{"compound": "AgWO2I2", "space_group": "I-4m2", "method": "r2SCAN+rVV10", "remark": "the magnetic order is undecided", "magnetization M [μB per atom]": 0.00}
{"compound": "Rb2CaMg(BO3)2", "space_group": "P-3m1", "method": "HSE06 hybrid DFT", "magnetization M [μB per atom]": 0.00}
{"compound": "Li8CuN3", "space_group": "P6/mmm", "method": "r2SCAN+rVV10", "crystal density [g cm⁻³]": 2.10, "E_hull (compound itself excluded from the hull) [meV per atom]": 28, "cohesive energy [eV atom⁻¹]": 3.04}
{"compound": "L12 MnNi3", "method": "r2SCAN meta-GGA", "volume per atom [Å^3/atom]": 11.2, "expt.": "volume = 11.60 Å³/atom (diffraction)"}
{"compound": "SrGa", "space_group": "Pm-3m", "method": "r2SCAN meta-GGA", "volume per atom [Å^3/atom]": 29.6}
{"compound": "La2YbPd2", "space_group": "Cmmm", "method": "r2SCAN meta-GGA", "volume per atom [Å^3/atom]": 28.3}
{"compound": "CsCl-type ScAl", "method": "r2SCAN+rVV10", "formation energy from the elements [eV atom⁻¹]": -0.48}
{"compound": "Zn4B6O13", "space_group": "I-43m", "method": "r2SCAN+rVV10", "lowest Γ-point optical vibrational wavenumber [1/cm]": 135, "wavenumber of the highest vibrational mode at the Brillouin zone center with TO–LO splitting [1/cm]": 1185}
{"compound": "BeScBr", "space_group": "P-3m1", "method": "DFT (PBEsol)", "electron-phonon-coupling-weighted log-average phonon energy [meV]": 25.4, "London penetration depth λL in the clean limit [nm]": 86, "clean-limit coherence length [nm]": 216, "superconducting gap anisotropy on the Fermi surface [%]": 54, "λep⟨(ħω)²⟩ [meV²]": 658}
{"compound": "La2AlSi2", "space_group": "Immm", "method": "DFT (PBEsol)", "magnetization M [μB per atom]": 0.00}
{"compound": "FeCrO3", "space_group": "R-3", "method": "r2SCAN+U", "magnetization M [μB per atom]": 0.40}
{"compound": "KSnAs", "space_group": "P63mc", "system": "start: r²SCAN", "method": "GW (G₀W₀@r2SCAN)", "calculated electronic band gap [eV]": 1.15, "expt.": "optical gap = 0.65 eV (from a Tauc plot for an indirect gap, at an unstated temperature, by diffuse reflectance)"}
{"compound": "TiTaN3", "space_group": "R3c", "method": "r2SCAN meta-GGA", "high-frequency dielectric constant ε∞": 13.30, "lowest Γ-point optical vibrational wavenumber [1/cm]": 5, "wavenumber of the highest vibrational mode at the Brillouin zone center with TO–LO splitting [1/cm]": 855}
{"compound": "InSCl", "space_group": "R3m", "method": "rev-vdW-DF2", "magnetization M [μB per atom]": 0.00}
{"compound": "Ti2BN", "space_group": "Cmcm", "method": "r2SCAN meta-GGA", "formation energy from the elements [eV atom⁻¹]": -1.45}
{"compound": "Au4Sn5", "space_group": "R3m", "method": "DFT (PBEsol)", "formation energy from the elements [eV atom⁻¹]": -0.16}